First-principles data

When Nb4VCu5 (space group P4/mmm) is calculated with r2SCAN, the cell volume per atom is 14.3 Å³ per atom.
We ran PET-OMAD-S (machine-learned potential) on LiNOSn (space group Pmmn) and found that its cell volume per atom is 10.7 Å³ per atom.
When In2PbRb2Sn (space group P4mm) is calculated with MACE-MPA-0 (machine-learned potential), the cell volume per atom is 38.2 Å³ per atom.
When BeTe2Zn (space group Cm) is calculated with MACE-MPA-0 (machine-learned potential), the cell volume per atom is 26.3 Å³ per atom.
When α-CF4 (space group C2/c) (at 4 GPa) is calculated with HSE06+D3, the cell volume per atom is 10.5 Å³ per atom. Experimentally, CF4 (C2/c) at ambient pressure has a volume of 13.28 Å³/atom (diffraction).
We ran HSE06 on Hf3O8Si (space group I-42m) and found that its cell volume per atom is 10.5 Å³ per atom.
We ran PBEsol on AlO4Ru (space group P21/c) (remark: doubtful) and found that its cell volume per atom is 9.7 Å³ per atom.
When CdCs2GeTe4 (space group I-42m) is calculated with PBEsol, the cell volume per atom is 36.9 Å³ per atom.
When Ag3PS4 (space group Pmn21) (-2.4% uniaxial strain along [010]) is calculated with PBEsol, the cell volume per atom is 20.6 Å³ per atom. As measured, unstrained Ag3PS4 (Pmn21) has a volume of 21.32 Å³/atom (diffraction).
When Ag2Au8NbTa (space group P4/mmm) (-1.5% uniaxial strain along [001]) is calculated with PET-OMat-S (machine-learned potential), the cell volume per atom is 17.8 Å³ per atom.
When Ca4HgSTe4 (space group Immm) is calculated with HSE06, the cell volume per atom is 30.2 Å³ per atom.
We ran PBEsol on In4Hf2WO12 (space group P1) and found that its cell volume per atom is 12.1 Å³ per atom.
When NbO4Zr (space group R-3m) (+1% uniaxial strain along [0001]) is calculated with r2SCAN, the cell volume per atom is 10.7 Å³ per atom.
When BiCo3CuIn (space group P3m1) is calculated with AM05, the cell volume per atom is 13.9 Å³ per atom.
We ran r2SCAN on Ag2GeS2Se2Zn (space group Fmm2) and found that its cell volume per atom is 23.1 Å³ per atom.
When Rb4TlH5 (space group R-3m) is calculated with r2SCAN, the cell volume per atom is 25.2 Å³ per atom.
We ran PBEsol on Hf3SeTe2 (space group R32) (remark: doubtful) and found that its cell volume per atom is 21.4 Å³ per atom.
We ran SOGGA on Mn2CoSi (space group F-43m) and found that its cell volume per atom is 10.6 Å³ per atom.
We ran PBEsol on CdSe (space group P42/mnm) and found that its cell volume per atom is 29.5 Å³ per atom. As measured, CdSe (P63mc) has a volume of 28.05 Å³/atom (diffraction).
We ran MACE-MPA-0 (machine-learned potential) on Cu2RhTi (space group I4/mmm) (+3% uniaxial strain along [100]) and found that its cell volume per atom is 13.5 Å³ per atom.
When AlIn2Sb3 (space group I4/mmm) (-1.5% uniaxial strain along [110]) is calculated with MACE-MPA-0 (machine-learned potential), the cell volume per atom is 26.8 Å³ per atom.
When Fe4MnPd4Pt3 (space group Pmmm) is calculated with HSE06 (remark: not the ground state), the cell volume per atom is 14.6 Å³ per atom.
We ran HSE06 on α-rhombohedral B (-1.6% uniaxial strain along [11-20]) and found that its cell volume per atom is 7.1 Å³ per atom. As measured, unstrained B (R-3m) has a volume of 7.32 Å³/atom (diffraction).
We ran r2SCAN on AlB2N2P (space group P3m1) and found that its cell volume per atom is 9.5 Å³ per atom.
When Co7Mn (space group Fm-3m) (-1% biaxial strain in the (110) plane) is calculated with MEAM (force field), the cell volume per atom is 11.0 Å³ per atom.
We ran PBEsol on S3Se4Sn3Zn4 (space group R3m) and found that its cell volume per atom is 23.0 Å³ per atom.
When GeMn2Si (space group P21) (+0.8% biaxial strain in the (001) plane) is calculated with PET-OMat-S (machine-learned potential), the cell volume per atom is 12.7 Å³ per atom.
When InPd2Zr (space group Fm-3m) is calculated with r2SCAN, the cell volume per atom is 17.8 Å³ per atom.
When MgCu2-type Fe2Zr (-1% biaxial strain in the (001) plane) is calculated with SevenNet-0 (machine-learned potential), the cell volume per atom is 14.5 Å³ per atom. When unstrained Fe2Zr (Fd-3m) is measured, the volume is 14.83 Å³/atom (diffraction).
When PdF2-type F2Ni is calculated with PET-OMat-S (machine-learned potential), the cell volume per atom is 10.5 Å³ per atom. When F2Ni (P42/mnm) is measured, the volume is 11.11 Å³/atom (diffraction).
We ran SevenNet-0 (machine-learned potential) on Co3Al2 (space group P4/mmm) (+1% biaxial strain in the (001) plane) and found that its cell volume per atom is 11.7 Å³ per atom.
When YNiAl4Ge2 (space group R-3m) is calculated with r2SCAN, the cell volume per atom is 18.4 Å³ per atom.